Calculated properties

When GeSeSn2Te2 (P3m1, #156) is calculated with PBE, the mean atomic volume is 29.7 A^3/atom. We ran LDA on Al2InN3 (Cmc21, #36) and found that its mean atomic volume is 11.6 A^3/atom. When zinc-blende CSn (F-43m, #216) (at 8 GPa) is calculated with PET-OMat-S (machine-learned potential), the mean atomic volume is 15.5 A^3/atom. When zinc-blende ZnS (F-43m) (at 3 GPa) is calculated with SevenNet-l3i5 (machine-learned potential), the mean atomic volume is 19.5 A^3/atom. As measured, ZnS (F-43m) at ambient pressure has a volume of 20.51 Å³/atom (diffraction).